Computed values

Formula & Symmetry & System & experimental value & Theory & Remark & Calculated direct gap Eg,dir [eV] \\
\hline
YPtSb & F-43m & - & band gap 0.16 eV (high-temperature resistivity) & GW (G0W0@PBE) & - & 0.690 \\
boron nitride & Fmm2, orthorhombic & +1% (010) biaxial strain, out-of-plane dimension fixed & BN (hexagonal (layered), P63/mmc): smallest direct gap 6.42 eV (film, 300 K, photocurrent excitation spectroscopy) & GW (G0W0@PBEsol) & - & 6.142 \\
ordered Sn₀.₂₅Si₀.₂₅Ge₀.₅ & P-4m2, tetragonal & - & - & LDA & doubtful: the gap is so narrow that the bands may be crossed or inverted & 0.068 \\
zinc blende cadmium selenide & F-43m, cubic & 1.5 GPa & CdSe (zincblende, F-43m) at ambient pressure: band gap 1.7 eV (300 K) & GW (G0W0@PBEsol) & - & 1.279 \\
wurtzite Si₀.₅Ge₀.₅ & - & -2.4% isotropic strain within the (0001) plane & - & GW (G0W0@PBE) & - & 1.544 \\
zinc-blende AlP & F-43m & - & smallest direct gap 3.6 eV (298 K) & WC & - & 3.145 \\
rock salt rubidium hydride & Fm-3m, cubic & - & optical gap 4.91 eV (at an unstated temperature, by optical transmission) & LDA & - & 2.136 \\
half-Heusler AuScSn & F-43m, cubic & 1.5 GPa & - & r²SCAN & - & 1.530 \\
ordered Ga₀.₅Al₀.₅N & P4/mmm, tetragonal & 10 GPa & - & GW (G0W0@PBEsol) & - & 3.998 \\
wurtzite BP & P63mc & at 1.5 GPa & BP (F-43m): smallest direct gap 4.25 eV (film, photo- and electroreflectance) & HSE06 & - & 3.635 \\
β-silver iodide & P6₃mc, hexagonal & - & band gap 2.8 eV (wurtzite, 300 K) & GFN1-xTB (tight binding) & - & 2.673 \\
SnSi3 & P-4m2 & -0.8% uniaxial strain along [100] & - & HSE06 & - & 0.995 \\
beryllium sulfate & I-4, tetragonal & -1.2% isotropic strain within the (001) plane & - & HSE06@PBE & - & 9.294 \\
defect chalcopyrite zinc gallium telluride & I-4, tetragonal & at the lattice parameters of CdGa₂Te₄ & unstrained ZnGa2Te4 (defect chalcopyrite, I-4): band gap 1.35 eV (298 K) & HSE06@PBE & - & 1.702 \\
calcium magnesium nitride & P-3m1, trigonal & - & band gap 3.2 eV (trigonal P-3m1, powder, 300 K, diffuse reflectance) & HSE06 & - & 3.280 \\
AlInMgO₄ & R3m, rhombohedral & at the lattice parameters of CdInAlO₄ & - & PBE+D4+U & - & 2.247 \\